Simulation summary

HSE06 predicts that 27H-SiC (space group P3m1) (-0.5% biaxial strain in the (0001) plane) has a length of lattice vector a of 3.058 Å, a c-axis length of 67.93 Å, a volumetric mass density of 3.268 g cm⁻³, an average nearest-neighbor distance of 1.875 Å, a shortest center-to-vertex distance in the C coordination polyhedron of 1.873 Å and a longest C bond length in the first coordination shell of 1.889 Å. As measured, unstrained SiC (27H, P3m1) has a = 3.079, c = 67.996 Å. As measured, unstrained SiC (hexagonal, P63mc) has a density of 3.16 g/cm³.
PBEsol+SOC predicts that AlFe2B2 (space group #65) has a DOS within ~0.2 eV of EF of 0.509 states/eV per atom, a maximum spin magnetic moment on a single atom of 1.208 Bohr magnetons and a largest magnitude of the atomic orbital moment μL of 0.005 Bohr magnetons. Experimentally, AlFe2B2 (Cmmm) has an ordered moment of 1.19 μB (powder, for Fe, 2 K, saturation magnetization per Fe atom).